Calculated properties

[r²SCAN (on a learned potential's structures, which DFT didn't relax again where its forces were small, with any size correction from that potential's own relaxations)] PbFCl-type NdOCl: migration barrier for interstitial Cu = 0.98 eV
[PET-MAD] rhombohedral Ca-Ni-Be compound Ca3Ni7Be2 (0001) surface [R-3m]: transition-state energy for splitting N2 by a learned potential, which relaxed the structures = -0.41 eV, adsorption energy of whole N2 by a learned potential, which relaxed the structures = -1.53 eV, energy of N2's fragments side by side by a learned potential, which relaxed the structures = -1.07 eV
[r²SCAN+rVV10] rhombohedral europium thallium arsenide EuTl2As2 [R-3m]: volume = 29.0 Å³/atom
[HSE06 with 20% exact exchange] orthorhombic rhodium vanadium oxide RhVO4 [Cmcm], share: 20: band gap by HSE06 with 20% exact exchange = 1.76 eV
[DFT-r2SCAN] cubic Y-Ru compound YRu2 [Fd-3m]: volume = 17.6 Å³/atom
[the study of a defect (r²SCAN, against HSE06's band edges, with one trapped carrier's self-interaction removed)] K2NiF4-type Rb2ZnF4, Ba-for-Rb substitution: defect's formation energy in mid-gap, under the growth that favours it = -0.46 eV
[r²SCAN+rVV10] orthorhombic cerium thorium oxide CeTh2O6 [Immm]: energy of formation = -4.08 eV/atom
[r²SCAN+rVV10] monoclinic Cs4Sn2(O2)F10 [C2/m]: density = 4.21 g/cm³, energy above competing phases = 90 meV/atom, cohesive energy = 4.08 eV/atom
[PBE segregation energy in McLean's isotherm] Cu with 0.09% Ta, 40 nm grains and Σ5(100) twist boundaries: solute left in the grains = 0.002 at%
[DFT-r2SCAN] Sr2CuO2Br [R-3m]: electronic permittivity by r2SCAN = 3.61
[r²SCAN with spin-orbit coupling, ΔSCF scaled to measurement] monoclinic KBaScGe2O7 [Cc]: energy of Pb²⁺'s A band in absorption = 4.87 eV
[BEEF-vdW] tetragonal Lu-Cu-Ga compound LuCuGa3 [I4mm]: volume = 18.0 Å³/atom
[DFT-r2SCAN] rock-salt EuO: volume = 16.1 Å³/atom; vs experiment: volume 17.01 Å³/atom (diffraction)
[DFT-r2SCAN] trigonal cesium zirconium arsenide CsZr2As3 [P-3m1]: energy of formation = -1.06 eV/atom
[r²SCAN+rVV10] CaBiO2Cl [R-3m]: net moment = 0.00 μB/atom
[r²SCAN] Tl-doped SnO (10^18.75 cm⁻³) grown at 300 °C with an anion share of 1: log10 of the holes per cm³ = 19.37, log10 of the solubility per cm³ = 19.32, supersaturation = -0.0828 eV
[DFT-PBE] tetragonal Ce-Os compound Ce2Os [I4/mmm]: net moment = 0.00 μB/atom
[DFT-HSE06] monoclinic mercury vanadium oxide HgV2O6 [C2/m]: calculated band gap = 3.16 eV
[DFT-HSE06] Cs3Bi2Br9 [P-3m1]: calculated least direct gap = 3.15 eV; vs experiment: optical gap 2.66 eV (powder, diffuse reflectance)
[DFT-r2SCAN] tetragonal La-Mg-Ni compound La2MgNi2 (211) surface [P4/mbm], no spin: surface energy = 0.93 J/m2
[RPBE] monoclinic Rh-Cu-Sn compound Rh3CuSn2 (310) surface [C2/m]: adsorption energy of C by RPBE = 2.68 eV
[DFT-r2SCAN] LuTa7Ru2 [P4/mmm], no spin: energy of formation = -0.25 eV/atom
[DFT-r2SCAN] TiNi2P2 [P-3m1]: net moment = 0.07 μB/atom
[r²SCAN+rVV10] orthorhombic rubidium barium indium telluride RbBaInTe3 (010) surface [Cmcm]: ionization energy = 3.75 eV